Simulation summary

At the PBE0 level, orthorhombic Ba3 Lu1 O9 Sb2 (space group Immm) shows a theoretical VBM–CBM gap of 3.59 eV.
At the r2SCAN level, cubic C1 Ti2 (space group Fd-3m) shows a theoretical VBM–CBM gap of 0.00 eV.
According to HSE06, rhombohedral Ba10 Br4 Cl1 N5 (space group R-3m) has a theoretical VBM–CBM gap of 1.91 eV.
According to HSE06, triclinic Ag1 La1 Nb4 O12 (space group P1) has a theoretical VBM–CBM gap of 2.77 eV.
According to HSE06, monoclinic Li2 O3 Ti1 (space group C2/m) has a theoretical VBM–CBM gap of 4.81 eV.
According to HSE06, hexagonal O3 U1 (space group P63/mmc) has a theoretical VBM–CBM gap of 3.18 eV. Experimentally, O3 U1 (Pm-3m) has a band gap of 2.17 eV (experimental value quoted from Idriss).
At the HSE06 level, monoclinic O8 Pb3 V2 (space group C2/c) shows a theoretical VBM–CBM gap of 4.13 eV.
At the r2SCAN level, rhombohedral Li1 Sb1 Sn1 (space group R3m) shows a theoretical VBM–CBM gap of 0.00 eV.
At the r2SCAN+rVV10 level, tetragonal Cl1 F1 N2 Th2 (space group P4mm) shows a theoretical VBM–CBM gap of 2.76 eV.
At the PBEsol level, YTe2 (space group P4/nmm) shows a theoretical VBM–CBM gap of 0.00 eV.
At the HSE06+D3 level, β-Ag2HgI4 shows a theoretical VBM–CBM gap of 2.24 eV. When Ag2HgI4 (I-4) is measured, the band gap is 2.45 eV (nanostructure, diffuse reflectance).
At the rev-vdW-DF2 level, IBrCl (space group P-1) shows a theoretical VBM–CBM gap of 0.88 eV.